Calculated properties

DFT-PBEsol predicts that Sn3SeTe2 (space group C2/c) (ε_biax = -0.8% in the (001) plane) has an average volume per atom of 29 A^3/atom.
CHGNet 0.3.0+D3(BJ) (machine-learned potential) gives In5Ga3As5Sb3 (space group R3m) (+2.4% biaxial strain in the (0001) plane) (remark: doubtful: it relaxed to a cell whose proportions differ from the given one's by over 8%) an average volume per atom of 28 A^3/atom.
DFT-PBEsol predicts that Ti2Cu3Ag3 (space group Pmm2) (ε_biax = +1.2% in the (001) plane) has an average volume per atom of 15 A^3/atom.
SevenNet-l3i5 (machine-learned potential) predicts that ScNiGa (space group P-62m) has an average volume per atom of 16 A^3/atom.
r²SCAN+rVV10 gives Y2Ni3ZnGe4 (space group P-4m2) an average volume per atom of 16 A^3/atom.
MACE-MPA-0 (machine-learned potential) predicts that B4BiAsSb2 (space group Amm2) has an average volume per atom of 18 A^3/atom.
DFT (r2SCAN) gives Co3Mo2Al (space group P4/mmm) an average volume per atom of 12 A^3/atom.
MACE-MPA-0 (machine-learned potential) gives Ni3AgSn2Sb (space group Cm) (ε_biax = +3% in the (100) plane) an average volume per atom of 18 A^3/atom.
SevenNet-l3i5 (machine-learned potential) gives LaFeSi2 (space group Cmcm) an average volume per atom of 18 A^3/atom.
As measured, unstrained CuCNS (Pbca) has a volume of 16.53 Å³/atom (diffraction). PET-OMat-S (machine-learned potential) predicts that CuCNS (space group P63mc) (uniaxial strain ∥ [1-100]: -0.8%) has an average volume per atom of 17 A^3/atom.
DFT (LDA) gives Si6CSn4Ge (space group P1) an average volume per atom of 21 A^3/atom.
In the lab, CdO (Fm-3m) shows a volume of 12.95 Å³/atom (diffraction). DFT-PBEsol predicts that CdO (space group Fm-3m) has an average volume per atom of 13 A^3/atom.
PET-OMat-S+D3(BJ) (machine-learned potential) predicts that xenon (space group Fm-3m) (at 8 GPa) has an average volume per atom of 36 A^3/atom.
PET-OMat-S (machine-learned potential) predicts that V2Cu3Ni3 (space group Pmmm) (remark: doubtful: it relaxed to a cell whose proportions differ from the given one's by over 8%) has an average volume per atom of 12 A^3/atom.
In the lab, LaSO (Cmce) shows a volume of 19.43 Å³/atom (diffraction). DFT-PBEsol gives LaSO (space group Cmce) an average volume per atom of 19 A^3/atom.
hybrid DFT (HSE06) predicts that LiGa3 (space group Pm-3m) has an average volume per atom of 16 A^3/atom.
PET-OMAD-S (machine-learned potential) predicts that Ag2SnSe3 (space group Cmc21) (-1.5% biaxial strain in the (001) plane) has an average volume per atom of 27 A^3/atom.
Experimentally, Rb (Im-3m) has a volume of 88.37 Å³/atom (77 K, diffraction). PET-OMat-S (machine-learned potential) predicts that body-centered cubic rubidium has an average volume per atom of 90 A^3/atom.
MACE-MPA-0 (machine-learned potential) gives Nb2Mn3Co (space group R-3m) an average volume per atom of 13 A^3/atom.
rev-vdW-DF2 predicts that TiMoReSe6 (space group Cm) (ε_biax = -3.6% in the (010) plane) has an average volume per atom of 19 A^3/atom.
PET-OMAD-S (machine-learned potential) gives Pd4AuIn (space group C2/m) an average volume per atom of 16 A^3/atom.
MS0 predicts that AgPd5AlGa (space group I4mm) has an average volume per atom of 15 A^3/atom.
PET-MAD-S 1.6 (machine-learned potential) predicts that Ta6O (space group C2/m) has an average volume per atom of 16 A^3/atom.
DFT-PBEsol predicts that Ga2Al2PSb3 (space group P1) (P1 order with 42% unlike pairs) has an average volume per atom of 27 A^3/atom.
PET-OMat-S (machine-learned potential) predicts that Mg2BeCd3Se6 (space group P3m1) has an average volume per atom of 27 A^3/atom.
DFT-PBEsol gives TiNiCu2 (space group P4/nmm) an average volume per atom of 12 A^3/atom.
DFT-PBEsol gives MgGa6Al (space group P4/mmm) (at 2.5 GPa) an average volume per atom of 17 A^3/atom.
DFT-PBEsol gives In3SiN (space group Cmcm) an average volume per atom of 19 A^3/atom.
Experimentally, AgNiO2 (R-3m) has a volume of 11.45 Å³/atom (diffraction). CHGNet 0.3.0 (machine-learned potential) predicts that silver nickelate (space group C2/c) has an average volume per atom of 12 A^3/atom.
HSEsol predicts that CoNi (space group Pnma) (remark: doubtful: it relaxed to a cell whose proportions differ from the given one's by over 8%) has an average volume per atom of 11 A^3/atom.
DFT (r2SCAN) predicts that Hf4PtGa (space group I422) has an average volume per atom of 19 A^3/atom.
Experiment gives AlH3 (Pnnm) at ambient pressure a volume of 9.52 Å³/atom (293 K, diffraction). DFT (LDA) predicts that alpha-alane (aluminum hydride) (at 20 GPa) has an average volume per atom of 6 A^3/atom.